Computed values

Sr2AuO2Cl (R-3m) by DFT (PBEsol) → elastic stiffness coefficient c33 83.48 GPa, elastic stiffness coefficient c44 13.99 GPa, Poisson's ratio from the Hill-averaged bulk and shear moduli 0.353, aggregate compressional wave velocity V_P 3.735 km/s, polycrystalline shear wave velocity 1.782 km/s, Debye temperature derived from elastic moduli 214.2 K
calcium indium oxide (CaIn2O4) (Cmcm) by DD-PBE0+SOC → computed minimum direct band gap 3.904 eV; vs expt.: CaIn2O4 (orthorhombic, Pnma): band gap 3.88 eV (powder, diffuse reflectance)
Sr2HfS4 (I4/mmm) by DFT (PBEsol) (remark: doubtful) → electron band mass 0.22 mₑ
BaCa2PSb (P4mm) by DD-r²SCANH → computed bandgap 2.57 eV
CsRb2KAu2Bi2 (Pm) by r2SCAN meta-GGA → density 6.000 g/cm3, ⟨d_NN⟩ 3.175 Å, a 6.513 Å, cell length b 7.141 Å, length of lattice vector c 7.330 Å, conventional unit-cell parameter β 110.4 °
RbNa2As (R-3m) by SevenNet-0 (machine-learned potential) (remark: doubtful: it relaxed to a cell whose proportions differ from the given one's by over 8%) → bulk modulus B_0 15 GPa
MnSc2S2Se2 (P1) by BEEF-vdW → total magnetic moment per atom 0.71 Bohr magnetons per atom
NbReMo2Se8 (Pmm2) by r²SCAN+rVV10 → lowest zone-center optical phonon frequency (negative if imaginary) 26.48 cm^-1
Hf2CN4 (P-3m1), +1% [0001] uniaxial strain by DFT-LDA → volume per atom 11.9 Å3/atom
MnP-type tungsten monophosphide, -1% [100] uniaxial strain by HSE06 hybrid DFT → computed bandgap 0.00 eV; vs expt.: unstrained WP (B31, Pnma): band gap 0 eV (a metal, no gap)
Ti3ZnAl3Si2 (P-62m) by r2SCAN meta-GGA → density of states N(E) averaged over approximately E_F ± 0.2 eV 0.632 states/eV per atom
Mg6ZnGa (Pm-3) by HSE06 hybrid DFT → ΔE_f -0.03 eV per atom